Simulation summary

Compound; Space group; Case; Method; Remark; Result; observed
W₂Mo₂STe₇; Pm, No. 6; uniaxial [100] strain of +2%; rev-vdW-DF2; -; atomic volume 24.9 Å^3/atom; -
HfZr2O6; P-3m1; -; DFT-PBEsol; -; atomic volume 10.7 Å^3/atom; -
ordered Ga₀.₅In₀.₅N; Cm, No. 8; -; PET-MAD-S 1.6 (machine-learned potential); -; atomic volume 13.3 Å^3/atom; -
HfSi₄CGe₄; R3m, No. 160; -; DFT (LDA); -; average DOS within approximately ±0.2 eV of the Fermi level 0.430 states/eV per atom; -
BeS₂; Cccm, No. 66; (001) in-plane biaxial strain of +4.5%; SCAN; -; "hole effective mass (harmonic mean over directions) 0.365 mₑ; strain energy 27.23 meV per atom; mean biaxial stress (tension positive) 4.231 GPa"; -
B1 HfN; -; -; DFT-PBEsol; -; atomic volume 11.3 Å^3/atom; volume = 11.53 Å³/atom (diffraction)
ordered Cd₀.₇₅Zn₀.₂₅S; Cm, No. 8; uniaxial [100] strain of +2.4%; MACE-MPA-0 (machine-learned potential); -; "strain energy 2.334 meV per atom; uniaxial stress (+ tensile, − compressive) 1.294 GPa"; -
Cr; Fm3̄m, No. 225; -; r2SCAN+rVV10; -; "average DOS within approximately ±0.2 eV of the Fermi level 1.658 states/eV per atom; ⟨v_F⟩ 3.354 10⁵ m/s"; -
WMoS₂Se₂; Pm, No. 6; (001) in-plane biaxial strain of -1%; rev-vdW-DF2; doubtful: it includes the strain energy of another functional's geometry; strain energy 8.941 meV per atom; -
V4CN3; Pm-3m; at 7.5 GPa; RPBE; -; incompressibility 331 GPa; -
AgCuIn; I4mm, No. 107; -; DFT-PBEsol; -; wavenumber of the lowest-lying optical phonon at the Brillouin zone centre (negative if imaginary) 113.2 cm-1; -
zinc-blende InAs; -; uniaxial ε_[111] = +2%, ε_⊥ = 0; GFN1-xTB (tight binding); -; "strain energy 2.711 meV per atom; uniaxial stress (+ tensile, − compressive) 1.534 GPa"; -
GeSb₂Se₄; I4̄m2, No. 119; -; PET-OMat-S (machine-learned potential); without LO-TO splitting; highest-frequency Γ mode without LO–TO splitting 138 cm-1; -
ordered Sn₀.₅Si₀.₅O₂; P2₁, No. 4; -; DFT-PBE; -; atomic volume 16.7 Å^3/atom; -
ordered Hf₀.₅Ti₀.₅O₂; I4₁md, No. 109; -; DFT-PBEsol; -; "a 6.681 Å; lattice constant c 6.165 Å; volumetric mass density 7.009 g/cm³; average nearest-neighbor distance ⟨d_NN⟩ 1.968 Å; smallest first-neighbour distance of titanium 1.939 Å; longest Ti bond length in the first coordination shell 2.027 Å"; Hf0.5Ti0.5O2 (Pbcn): density = 7.21 g/cm³
Pb₂P₂O₇; P2₁/c, No. 14; (001) in-plane biaxial strain of +3%; MACE-MPA-0 (machine-learned potential); -; atomic volume 17.9 Å^3/atom; unstrained Pb2P2O7 (P-1): volume = 13.86 Å³/atom (diffraction)